First-principles data

Al₃Ga₃Pt₄La₂ (P6/mmm) was studied in PET-MAD-S 1.6 (machine-learned potential), where its cell volume per atom equals 18.5 Å³/atom.
CoFe₄ (R3̄m) was studied in PBEsol (remark: doubtful), where its cell volume per atom equals 9.8 Å³/atom.
Within PBE, Sn4SSe7 (C2) is found to have a cell volume per atom of 34.2 Å³/atom.
Within PBEsol, SnGeO₄ (I4̄m2) is found to have a cell volume per atom of 12.2 Å³/atom.
orthorhombic CaCl2 (Pnnm) was studied in optB88-vdW, where its cell volume per atom equals 27.7 Å³/atom. Experimentally, it has a volume of 28.09 Å³/atom (diffraction).
Si₄Ge₃Sn (Pm) was studied in PET-MAD-S 1.6 (machine-learned potential), where its cell volume per atom equals 22.8 Å³/atom.
Within PBEsol, VHfTi₂Ge₄Si₄ (C222) is found to have a cell volume per atom of 14.8 Å³/atom.
Within PBE, NaLaHf2O6 (I-42m) is found to have a cell volume per atom of 13.5 Å³/atom.
Al₆Ga₄In₂As₃P₉ (P1) was studied in PBEsol, where its cell volume per atom equals 21.7 Å³/atom.
Zr₄CN₃ (Pm3̄m) was studied in PBEsol, where its cell volume per atom equals 12.0 Å³/atom.
Within r2SCAN, ZrSiSe (P4/nmm) is found to have a cell volume per atom of 18.6 Å³/atom. Experiment gives it a volume of 18.30 Å³/atom (diffraction).
ZnMg₃O₄ (Cmmm) was studied in SevenNet-l3i5 (machine-learned potential), where its cell volume per atom equals 9.8 Å³/atom.
Within PBEsol, chalcopyrite AlCuSe₂ is found to have a cell volume per atom of 21.3 Å³/atom. In experiments on AlCuSe2 (I-42d), the volume is 21.54 Å³/atom (diffraction).
Within SevenNet-0+D3(BJ) (machine-learned potential), Zn2PI (R3m) is found to have a cell volume per atom of 25.7 Å³/atom.
Within MACE-MPA-0 (machine-learned potential), orthorhombic NiGe (Pnma) is found to have a cell volume per atom of 13.7 Å³/atom. Experiment gives it a volume of 13.40 Å³/atom (diffraction).
Within PBEsol, BiCe₂O₂ (I4/mmm) is found to have a cell volume per atom of 20.2 Å³/atom. When it is measured, the volume is 22.35 Å³/atom (diffraction).
Within PBEsol, KCdCl3 (Pm-3m) is found to have a cell volume per atom of 27.4 Å³/atom.
Within PBE+D3, Na3LiF4 (Pm-3m) is found to have a cell volume per atom of 11.7 Å³/atom.
Within rigid-ion Morse (force field), TiSiO₄ (C2) is found to have a cell volume per atom of 20.0 Å³/atom.
GaAlIn₂P₄ (Pm) was studied in PBEsol, where its cell volume per atom equals 22.7 Å³/atom.
β-Si₃N₄ was studied in PBEsol, where its cell volume per atom equals 10.5 Å³/atom. Experiment gives it a volume of 10.40 Å³/atom (295 K, diffraction).
Within PBE, IrRu (P4/mmm) is found to have a cell volume per atom of 14.1 Å³/atom.
Within LDA, rock-salt ScN (Fm-3m) is found to have a cell volume per atom of 10.9 Å³/atom. Experimentally, it has a volume of 11.39 Å³/atom (diffraction).
fluorite-type CoSi₂ (Fm3̄m) was studied in PBEsol, where its cell volume per atom equals 12.6 Å³/atom. When it is measured, the volume is 12.87 Å³/atom (diffraction).
K5Ba2Sb3 (I4/mmm) was studied in PET-MAD-S 1.6 (machine-learned potential), where its cell volume per atom equals 44.3 Å³/atom.
Within r2SCAN, B1 MgO is found to have a cell volume per atom of 9.2 Å³/atom. As measured, it has a volume of 9.34 Å³/atom (diffraction).
PtFeSr₂O₆ (P4/mmm) was studied in SevenNet-l3i5 (machine-learned potential), where its cell volume per atom equals 12.7 Å³/atom.
ZrGeSi₄N₈ (Pm) was studied in MACE-MPA-0+D3(BJ) (machine-learned potential), where its cell volume per atom equals 11.8 Å³/atom.
Within PBE+D3(BJ), Cd₂MgCl₆ (P3̄1m) is found to have a cell volume per atom of 24.1 Å³/atom.
Within MACE-MPA-0 (machine-learned potential), TaCrO₄ (I4̄m2) is found to have a cell volume per atom of 12.5 Å³/atom.
vacancy-ordered double perovskite Cs₂TeBr₆ was studied in PBEsol, where its cell volume per atom equals 35.7 Å³/atom. In experiments on Cs2TeBr6 (Fm-3m), the volume is 35.71 Å³/atom (diffraction).
Sn (P6₃/mmc) was studied in MACE-MPA-0 (machine-learned potential), where its cell volume per atom equals 35.6 Å³/atom. Measurements on Sn (I41/amd) find a volume of 27.06 Å³/atom (298 K, diffraction).